Calculated properties

monoclinic SrSeO₄ (No. 14) / r2SCAN+rVV10 / a-axis lattice constant: 6.830 Å / length of lattice vector b: 7.308 Å / length of lattice vector c: 8.628 Å / beta: 127.24 ° [measured: b = 7.34 Å (single crystal, single-crystal X-ray diffraction, on the paper's own axes)]
cubic europium boride (EuB₆) (No. 221) / optB86b-vdW / a-axis lattice constant: 4.145 Å [measured: a = 4.163 Å (cubic)]
trigonal thallium silver selenide (TlAgSe₂) (No. 162) / vdW-DF-cx / a-axis lattice constant: 10.119 Å / length of lattice vector c: 7.473 Å [measured: a = 9.7, c = 8.25 Å (298 K)]
beta-K2SO4-type Ba₂SiO₄ / optB88-vdW / a-axis lattice constant: 7.526 Å / length of lattice vector b: 5.810 Å / length of lattice vector c: 10.262 Å [measured: a = 7.513, b = 5.772, c = 10.225 Å (diffraction, on the paper's own axes)]
tetragonal calcium aluminum oxide (Ca₁₂Al₁₄O₃₃) (No. 82) / vdW-DF-cx / a-axis lattice constant: 12.024 Å / length of lattice vector c: 11.925 Å
cubic perovskite CaZrO₃ / vdW-DF2 / a-axis lattice constant: 4.184 Å [measured: a = 4.02 Å (diffraction)]
monoclinic Sn₂P₂S₆ (No. 7) / vdW-DF-cx / a-axis lattice constant: 6.507 Å / length of lattice vector b: 7.406 Å / length of lattice vector c: 11.133 Å / beta: 124.32 ° [measured: a = 9.378, b = 7.488, c = 6.513 Å (ferroelectric monoclinic Pn, Pn setting, x-ray diffraction, on the paper's own axes)]
AuCu3-type YbIn₃ / vdW-DF-cx / a-axis lattice constant: 4.566 Å [measured: a = 4.616 Å (ordered Cu3Au type)]
inverse spinel MgFe₂O₄ (No. 74) / GGA-PBE / a-axis lattice constant: 5.917 Å / length of lattice vector b: 5.996 Å / length of lattice vector c: 8.346 Å
monoclinic SbTeI (No. 12) / LDA / a-axis lattice constant: 13.430 Å / length of lattice vector b: 4.173 Å / length of lattice vector c: 8.999 Å / beta: 128.38 ° [measured: a = 13.698, b = 4.229, c = 9.191 Å (monoclinic, single crystal, single-crystal XRD, on the paper's own axes)]
LiZnN (F-43m) / r2SCAN0 / a-axis lattice constant: 4.838 Å [measured: a = 4.877 Å (C1_b, ordered)]
monoclinic niobium selenide (NbSe₃) (No. 11) / optB88-vdW / a-axis lattice constant: 10.164 Å / length of lattice vector b: 3.514 Å / length of lattice vector c: 15.713 Å / beta: 108.09 °